First-principles data

Formula & Symmetry & System & Method & Remark & Result & experimental value \\
\hline
rhombohedral CuSiAsSe & R3m & - & SevenNet-l3i5 (machine-learned potential) & - & volume 21.5 Å³ per atom & - \\
tetragonal NiPtCo2 & I4/mmm & -2% biaxial strain in the (100) plane & HSE & - & volume 12.8 Å³ per atom & - \\
Ta5Nb & P4/mmm & - & r²SCAN & - & lowest optical phonon at the zone centre (negative if imaginary) 58.39 cm⁻¹ & - \\
Ge3Si7 & I-4m2 & - & HSE & - & calculated band gap 0.93 eV & Si0.70Ge0.30 (alloy, amorphous): optical gap 1.5 eV (film, hydrogenated (a-Si1-xGex:H)) \\
Sc2S3 & R-3 & at 1 GPa & r²SCAN & without LO-TO splitting & highest zone-center phonon frequency 359 cm⁻¹ & - \\
trigonal Cd2SrP2 & P-3m1 & - & HSE & - & calculated smallest direct gap 1.388 eV & band gap 1.29 eV (a direct gap, at 298 K, by photoluminescence, on a powder) \\
monoclinic scandium tantalate (ScTaO4) & C2/m & - & BEEF-vdW & - & mean electron effective mass 0.98 electron masses & - \\
TaRuIrCo & Pmmm & - & HSE & - & density of states within about 0.2 eV of the Fermi level 0.445 states/eV per atom; mean Fermi velocity 6.384 10⁵ m/s & - \\
BeCdZn2S4 & I-42m & - & B3LYP+SOC & - & bulk modulus 70 GPa & - \\
tetragonal ordered Mg0.5Hg0.5Se & P-4m2 & +3.6% biaxial strain in the (001) plane & HLE16 & - & calculated band gap 1.40 eV & - \\
hexagonal InHf4C2Se & P-6m2 & - & GGA-PBEsol & - & elastic constant C33 286.4 GPa; elastic constant C44 111.9 GPa; Poisson's ratio (Hill average) 0.206; longitudinal speed of sound in a polycrystal 5.060 km/s; transverse speed of sound in a polycrystal 3.078 km/s; elastic Debye temperature 398.8 K & - \\
monoclinic Al2AgS3I & Cm & - & LDA & - & calculated smallest direct gap 1.647 eV & - \\
orthorhombic Ca3SiO & Imma & - & SevenNet-0 (machine-learned potential) & - & volume 21.1 Å³ per atom & Ca3SiO (Pnma): volume 20.98 Å³/atom (diffraction) \\
Mo2N & P-31m & - & GGA-PBEsol & - & lowest optical phonon at the zone centre (negative if imaginary) 146.0 cm⁻¹ & - \\
tetragonal Ga3AsSb2 & I-4m2 & - & GGA-PBEsol & without LO-TO splitting & highest zone-center phonon frequency 238 cm⁻¹ & - \\
YAu2Ge2 & I4/mmm & on the lattice of YPd2Ge2 & GGA-PBEsol & - & lowest optical phonon at the zone centre (negative if imaginary) 24.43 cm⁻¹ & - \\